Computed values

beta-tin (space group I41/amd, tetragonal)
functional: PET-OMAD-S (machine-learned potential)
average volume per atom: 27 Å³ per atom
expt.: volume = 27.06 Å³/atom (298 K, diffraction)

A15 GeMo3
functional: DFT-LDA
average volume per atom: 14 Å³ per atom